DFT results

Crystal & Space group & System & measured & Functional & Remark & Result \\
\hline
Y$_{4}$PSe$_{2}$Te & P2/m, no. 10 & - & - & r2SCAN & - & DOS near E$_{F}$ (about ±0.2 eV) 0.373 states/eV per atom \\
CaBiF$_{6}$ & C2/m, no. 12 & - & - & MS-PBEl & - & DOS near E$_{F}$ (about ±0.2 eV) 0.572 states/eV per atom \\
Ta7Mo & I4/mmm & +1% biaxial strain in the (001) plane & - & PBEsol & - & DOS near E$_{F}$ (about ±0.2 eV) 1.180 states/eV per atom; mean in-plane stress σ$_{∥}$ (positive = tensile) 2.598 GPa \\
L21 TiCo$_{2}$Al & - & ε_[001] = +2%, uniaxial & unstrained TiCo2Al (Fm-3m): ordered moment = 0.35 μB (for Co) & LDA+SOC & - & DOS near E$_{F}$ (about ±0.2 eV) 0.873 states/eV per atom; highest spin moment of any atom 0.196 μB; maximum on-site orbital magnetic moment (absolute value) 0.002 μB \\
In$_{2}$Bi$_{3}$Sb & P$\bar{6}$m2, no. 187 & -4.5% axial strain along [0001] at fixed cross-section & - & PBEsol & doubtful: the k-mesh, or the interpolation on it, may be too coarse & DOS near E$_{F}$ (about ±0.2 eV) 0.463 states/eV per atom; strain energy 23.59 meV/atom; σ$_{uniaxial}$ (tensile > 0) -6.708 GPa \\
Fe$_{6}$GaTl & P4/mmm, no. 123 & - & - & PBEsol & - & DOS near E$_{F}$ (about ±0.2 eV) 0.458 states/eV per atom; DOS spin polarization near E$_{F}$ -43.79 %; highest spin moment of any atom 2.425 μB; MCA energy (positive for easy-axis anisotropy) 0.070 meV/atom; E$_{MCA}$/V (easy axis positive) 0.884 MJ/m³; orbital magnetic moment of the most magnetic element 0.064 μB \\
AlTi & C2/m, no. 12 & - & - & r2SCAN & - & DOS near E$_{F}$ (about ±0.2 eV) 0.888 states/eV per atom \\
W$_{2}$Ru & P$\bar{3}$m1, no. 164 & cell parameters taken from V$_{2}$Ru & - & PBEsol & - & DOS near E$_{F}$ (about ±0.2 eV) 0.900 states/eV per atom; Hill-averaged shear modulus G$_{H}$ 122.4 GPa; Young's modulus E in the Hill approximation 342.8 GPa; elastic stiffness coefficient c$_{11}$ 815.5 GPa; elastic stiffness coefficient c$_{12}$ 519.3 GPa; elastic stiffness coefficient c$_{13}$ 391.7 GPa \\